Simulation summary

## Ni3PSn2Cl (#160), +2% uniaxial strain along [11-20], other dimensions held
vdW-DF-C09 results
density of states within about 0.2 eV of the Fermi energy: 0.509 states/eV per atom

## Al3Ta2C4 (#194), at 7.5 GPa
r2SCAN results
unit-cell parameter a: 3.253 Å
unit-cell parameter c: 21.22 Å
crystallographic density D_x: 8.387 g/cm3
average nearest-neighbour interatomic distance: 2.031 Å
minimum first-shell distance around Ta: 2.190 Å
maximum first-shell bond length around tantalum: 2.418 Å

## NiMo3 (#221), on the lattice of Fe3Ni
PBEsol results
bulk modulus B_0: 767 GPa

## MnP-type PdSi, +1.5% biaxial strain in the (001) plane
PBE results
calculated band gap E_g: 0.00 eV
observed: unstrained PdSi (B31, Pnma): band gap = 0 eV (a metal, no gap)

## IrMg3 (#194), +3% biaxial strain in the (0001) plane
r2SCAN results
calculated band gap E_g: 0.00 eV

## D022-Ga3Ti, -0.8% biaxial strain in the (100) plane
PET-OMat-S (machine-learned potential) results
E_strain: 1.002 meV per atom
mean in-plane stress (negative in compression): -1.304 GPa

## cubic Li2S
PET-OMAD-S (machine-learned potential) results
volume per atom: 15.0 Å³ per atom
observed: volume = 15.62 Å³/atom (diffraction)

## Nb3Ta2As5 (#12)
PBEsol results
volume per atom: 18.5 Å³ per atom

## Co2Ni3Si10 (Immm)
PBEsol results
volume per atom: 12.7 Å³ per atom

## ZnMg2O3 (#71), +2% biaxial strain in the (010) plane
rigid-ion Morse (force field) results
volume per atom: 9.6 Å³ per atom

## Al2In2PSbAs2 (#5)
rSCAN results
remark: doubtful: it includes the strain energy of another functional's geometry
formation energy per atom: -0.45 eV atom⁻¹

## NbVO5 (Cm)
PBE+U results
average electron effective mass: 1.47 mₑ

## ZnCd2MgTe4 (#6), at 3 GPa
PBEsol results
average electron effective mass: 0.10 mₑ

## ZrHf2C3 (#139), on the lattice of Hf2TiC3
optB88-vdW results
density of states within about 0.2 eV of the Fermi energy: 0.129 states/eV per atom

## SnMg2SiO6 (#146)
PBE+D3(BJ) results
average electron effective mass: 0.38 mₑ

## Ag2KPS4 (#121), +3% biaxial strain in the (100) plane
GLLB-SC results
average electron effective mass: 0.26 mₑ